When MgHfN2 [P3m1] is calculated with r²SCAN+rVV10, the volume is 12.3 Å³ per atom.
When FeI4 [Cmmm] is calculated with SCAN+rVV10, the magnetic moment is 0.00 μ_B/atom.
When In3Se2S2 [C2/m] (ε_biax = -4.5% in the (001) plane, all other strains zero) is calculated with DFT (r2SCAN) (remark: without LO-TO splitting), the highest phonon wavenumber at q = 0 (without LO–TO splitting) is 270 cm-1.
We ran DFT (PBEsol) on RhNiSi4 [R-3m] and found that its stiffness matrix element C33 is 269.1 GPa, its stiffness matrix element C44 is 44.56 GPa, its Poisson's ratio from the Hill-averaged bulk and shear moduli is 0.374, its polycrystalline longitudinal sound velocity is 6.520 km s⁻¹, its transverse sound velocity v_t of the polycrystalline aggregate is 2.928 km s⁻¹ and its elastic Debye temperature θ_D is 408.3 K.
We ran DFT (r2SCAN) on Au2Cd3 [P-3m1] and found that its crystallographic density D_x is 11.44 g/cm³, its mean NN distance is 2.780 Å, its cell parameter a is 4.641 Å, its lattice parameter c is 5.691 Å and its mean distance between the gold site and the 11 closest atoms is 2.963 Å.
When ordered BaAs1.25P1.75 [P1] is calculated with DFT (PBEsol), the computed band gap E_g is 1.07 eV.
We ran DFT (r2SCAN) on InAlPAs [Pmm2] (+0.75% axial strain in the [001] direction) and found that its elastic strain energy is 0.289 meV/atom and its σ (uniaxial, tension positive) is 0.515 GPa.
When B4P2AsSb [P-4m2] (-3% uniaxial strain along [001]) is calculated with DFT (r2SCAN), the elastic strain energy is 10.44 meV/atom and the σ (uniaxial, tension positive) is -7.977 GPa.
We ran MACE-MPA-0 (machine-learned potential) on KTiO3 [C2/m] and found that its softest optical mode frequency at q = 0 (negative if unstable) is -159.3 cm-1.
We ran DFT (r2SCAN) on Hf2Zr4BC3 [C2] and found that its crystallographic density D_x is 8.085 g/cm³, its mean NN distance is 2.298 Å, its cell parameter a is 5.806 Å, its lattice parameter b is 9.946 Å, its lattice parameter c is 5.798 Å and its angle β between the conventional lattice vectors a and c is 109.4 °.
When Mg2Al2Se3Te2 [P-3m1] is calculated with PBEsol+D3, the electron band mass is 0.32 m_e.
When BaCaNb2B8 [Immm] is calculated with r²SCAN+SOC, the volume is 11.3 Å³ per atom.
We ran HISS on Cs3La3S3Te2Se [Cm] and found that its computed band gap E_g is 2.81 eV.
When orthorhombic silicon diselenide (external pressure of 0.5 GPa) is calculated with rev-vdW-DF2, the volume is 26.7 Å³ per atom. In experiments on SiSe2 (Ibam) at ambient pressure, the volume is 28.28 Å³/atom (diffraction).
We ran PBEsol+D3(BJ) on β-gallium selenide (external pressure of 1 GPa) and found that its computed lowest direct bandgap is 0.939 eV. As measured, GaSe (P63/mmc) at ambient pressure has a smallest direct gap of 1.97 eV (powder, diffuse reflectance).
We ran DFT (LDA) on Cs2TaOBr4Cl [I4mm] (remark: doubtful) and found that its m_h* (harmonic average over directions) is 0.820 m_e.
We ran hybrid DFT (HSE06) on LaYPd2 [Fm-3m] and found that its mean density of states in a window of roughly ±0.2 eV centred on E_F is 0.562 states/eV per atom and its average Fermi velocity is 6.398 10⁵ m/s.
When ordered InP0.8Sb0.2 [Imm2] (-2.4% isotropic strain within the (100) plane) is calculated with GFN1-xTB (tight binding), the volume is 27.2 Å³ per atom.
We ran r²SCAN0 on CdHg2STe2 [P3m1] (on the lattice of MgHg2STe2) and found that its computed band gap E_g is 1.03 eV.
When Cs2BaSrF6 [Fm-3m] is calculated with AM05 (remark: doubtful), the m_h* (harmonic average over directions) is 1.428 m_e.
We ran DFT (r2SCAN) on Hg2SeTe [R3m] (+1.5% biaxial strain in the (11-20) plane) and found that its cell parameter a is 4.549 Å, its lattice parameter c is 44.82 Å, its crystallographic density D_x is 7.653 g/cm³, its mean NN distance is 2.748 Å, its minimum first-shell coordination distance d_min of Se is 2.682 Å and its longest Se bond length in the first coordination shell is 2.750 Å.
When BaBeSnO4 [Cm] is calculated with DFT (PBEsol), the softest optical mode frequency at q = 0 (negative if unstable) is -64.61 cm-1.
When MgScPt [Cmcm] is calculated with HISS, the computed band gap E_g is 0.00 eV.
We ran MACE-MPA-0 (machine-learned potential) on Ta3Co2In3 [P-62m] (remark: without LO-TO splitting) and found that its highest phonon wavenumber at q = 0 (without LO–TO splitting) is 174 cm-1.
When V3N [P6322] (in the W3N lattice) is calculated with hybrid DFT (HSE06), the softest optical mode frequency at q = 0 (negative if unstable) is -129.0 cm-1.
When VNiPt2 [P4/mmm] is calculated with optB88-vdW, the mean density of states in a window of roughly ±0.2 eV centred on E_F is 1.039 states/eV per atom, the average Fermi velocity is 2.328 10⁵ m/s, the spin polarization ratio near the Fermi energy is 82.92 % and the largest atomic spin magnetic moment is 1.243 μB.
We ran HSEsol on FeCdSn2SbAs3 [Cm] (remark: not the ground state) and found that its largest atomic spin magnetic moment is 3.441 μB.
We ran DFT (PBEsol) on Ge2Sn2S3Se [R3m] and found that its cell parameter a is 3.935 Å, its lattice parameter c is 39.53 Å, its crystallographic density D_x is 5.241 g/cm³, its mean NN distance is 2.704 Å, its minimum first-shell coordination distance d_min of Sn is 2.750 Å and its longest Sn bond length in the first coordination shell is 3.064 Å.
When Ag6In [C2/m] is calculated with rev-vdW-DF2 (remark: doubtful: it includes the strain energy of another functional's geometry), the E_form is -0.03 eV atom⁻¹.
When Ba2CN2Cl2 [C2/m] is calculated with WC (remark: doubtful: it includes the strain energy of another functional's geometry), the E_form is -1.63 eV atom⁻¹.
When MgHg3RhNi [C2/m] (external pressure of 4 GPa) is calculated with DFT (PBEsol) (remark: without LO-TO splitting), the highest phonon wavenumber at q = 0 (without LO–TO splitting) is 334 cm-1.
When Nb2MoAu [Fm-3m] is calculated with DFT (PBEsol), the volume is 16.9 Å³ per atom.